Computed values

According to r2SCAN, sodium hexafluorotitanate (Na2TiF6) (P321) has a volume per atom of 13.7 Å³/atom. As measured, Na2TiF6 (P-3m1) has a volume of 13.93 Å³/atom (diffraction).